Computed values

optB88-vdW gives Mo1 O6 Pb2 Ti1 [Fm-3m] a cell volume per atom of 12.7 Å^3/atom.

GGA-PBE predicts that Co8 P5 Pr1 [Pmmn] has a cell volume per atom of 12.2 Å^3/atom.

SevenNet-0 (machine-learned potential) predicts that O4 Pt1 Rh1 [Cmmm] has a cell volume per atom of 11.1 Å^3/atom.

vdW-DF-cx predicts that Fe1 Pb2 Se2 Te1 [P3m1] has a cell volume per atom of 26.4 Å^3/atom.

r²SCAN predicts that anti-K2NiF4-type Sr4P2O has a cell volume per atom of 26.5 Å^3/atom.

SevenNet-l3i5 (machine-learned potential) predicts that C49 hafnium disilicide has a cell volume per atom of 16.4 Å^3/atom. In experiments on HfSi2 (Cmcm), the volume is 16.23 Å³/atom (diffraction).

SevenNet-l3i5+D3(BJ) (machine-learned potential) predicts that YTaO4 [P-4m2] has a cell volume per atom of 11.3 Å^3/atom. Measurements on YTaO4 (P2/c) find a volume of 12.22 Å³/atom (diffraction).

PBE+D3(BJ) predicts that Au1 Ga1 Se1 Te1 [R3m] has a cell volume per atom of 24.6 Å^3/atom.

MACE-MPA-0 (machine-learned potential) predicts that LaGdV2O6 [P4/mmm] (remark: not the ground state) has a cell volume per atom of 12.2 Å^3/atom.

PET-OMAD-S (machine-learned potential) predicts that MnP-type platinum silicide (under uniaxial strain of -1% in the [100] direction) has a cell volume per atom of 14.8 Å^3/atom. Experiment gives unstrained PtSi (Pnma) a volume of 14.79 Å³/atom (diffraction).

GGA-PBEsol predicts that CdZn2O3 [Imm2] (+1% biaxial strain in the (001) plane) has a cell volume per atom of 13.2 Å^3/atom.

DFT-LDA gives O2 Sn1 Zn1 [P4/nmm] a cell volume per atom of 16.1 Å^3/atom.

DFT-LDA predicts that Hf2ZrNb3N6 [P3m1] has a cell volume per atom of 10.8 Å^3/atom.

GGA-PBE gives ScNbO4 (scandium niobate) [P-4m2] a cell volume per atom of 10.9 Å^3/atom.

DFT-LDA gives cubic magnesium silicide a cell volume per atom of 20.8 Å^3/atom. Measurements on it find a volume of 21.34 Å³/atom (diffraction).

PET-OMat-S+D3(BJ) (machine-learned potential) predicts that sinoite (disilicon dinitride oxide) (-3% equibiaxial strain in (010)) has a cell volume per atom of 11.3 Å^3/atom. When unstrained Si2N2O (Cmc21) is measured, the volume is 11.81 Å³/atom (diffraction).

PET-OMAD-S (machine-learned potential) predicts that Al1 Zn1 [R-3m] has a cell volume per atom of 15.3 Å^3/atom.

MACE-MPA-0 (machine-learned potential) predicts that ordered Sn0.5Ge0.5Se [R-3m] has a cell volume per atom of 25.0 Å^3/atom.

rigid-ion Morse (force field) predicts that ordered Mg0.5Zn0.5O [R-3m] (under uniaxial strain of +2.4% in the [0001] direction) has a cell volume per atom of 9.4 Å^3/atom.

PET-OMat-S (machine-learned potential) predicts that ordered MgS0.5Se0.5 [P-4m2] (+1.2% equibiaxial strain in (001)) has a cell volume per atom of 25.1 Å^3/atom.

GGA-PBE predicts that NiPd2In [F-43m] (at 4 GPa) has a cell volume per atom of 15.2 Å^3/atom.

WC gives Ge4 Ni1 Ru1 [R-3m] a cell volume per atom of 16.3 Å^3/atom.

SevenNet-0 (machine-learned potential) predicts that SnWO5 [Pm] (-2.4% uniaxial strain along [100]) has a cell volume per atom of 14.0 Å^3/atom.

GGA-PBEsol predicts that B1 cesium iodide (-1.5% equibiaxial strain in (001)) has a cell volume per atom of 54.3 Å^3/atom. When unstrained CsI (Pm-3m) is measured, the volume is 47.62 Å³/atom (diffraction).